Within rev-vdW-DF2, Mg2ZnPb2 (space group P2/c) is found to have a density of states within about 0.2 eV of the Fermi energy of 0.420 states/eV per atom. Within LDA, BiSbTe3 (space group P2/m) is found to have a calculated electronic band gap of 0.00 eV. PbTiS3 (space group Amm2) was studied in GGA-PBE, where its E_form equals -0.84 eV/atom. Zr2SiGeO8 (space group Pmmm) (-1% biaxial strain in the (010) plane) was studied in rigid-ion Morse (force field), where its V/N equals 10.8 Å3/atom. Within Tersoff (force field), BC8 germanium (at 1 GPa) (remark: without LO-TO splitting) is found to have a highest Γ-point phonon frequency of 303 1/cm. Experimentally, Ge (Fd-3m) has a highest zone-centre phonon of 300 cm⁻¹ (at room temperature, by Raman spectroscopy, on intrinsic Ge). Within rigid-ion Morse (force field), lithium metatitanate (space group Immm) is found to have an energy relative to the C2/c ordering of -25.48 meV per atom. LaAu3SiAl (space group P2/m) was studied in GGA-PBE, where its density of states within about 0.2 eV of the Fermi energy equals 0.387 states/eV per atom. Pd7Ga3 (space group C2/m) (-3% biaxial strain in the (001) plane) was studied in GGA-PBE, where its E_strain equals 19.51 meV per atom and its mean in-plane normal stress in the tension-positive convention equals -6.937 GPa. Within GGA-PBE, GeSi2O6 (space group C222) (+0.75% biaxial strain in the (001) plane) is found to have a maximum distance from Ge to its first-shell neighbors of 1.746 Å and a lattice strain perpendicular to the (001) planes of -0.931 %. Within HSE06@PBE, ordered KCl0.5Br0.5 (space group R-3m) is found to have a calculated electronic band gap of 5.78 eV. Within GGA-PBEsol, BaAlSiH (space group P3m1) (+3% biaxial strain in the (10-10) plane) is found to have a V/N of 21.3 Å3/atom. Within vdW-DF-cx, MnIr6Ni5 (space group P4/mmm) (remark: doubtful: it includes the strain energy of another functional's geometry) is found to have an E_form of 0.01 eV/atom. copper indium ditelluride (space group C2/m) (+0.5% biaxial strain in the (100) plane) was studied in GGA-PBE, where its V/N equals 25.4 Å3/atom. As measured, unstrained CuInTe2 (I-42d) has a volume of 29.33 Å³/atom (diffraction). Within GGA-PBE, TiTaNb5N7 (space group I4mm) (+2.4% shear strain between [001] and [100]) is found to have a mean distance to the closest neighbouring atom of 2.167 Å, a smallest first-neighbour distance of titanium of 2.067 Å and a maximum distance from Ti to its first-shell neighbors of 2.186 Å. Within WC, YReFe2Si2 (space group Cmmm) is found to have a magnetic moment per atom of 0.56 μ_B/atom. Sn3Al (space group P-6m2) was studied in revPBE (remark: doubtful), where its density of states within about 0.2 eV of the Fermi energy equals 0.524 states/eV per atom and its average v_F equals 10.63 10⁵ m/s.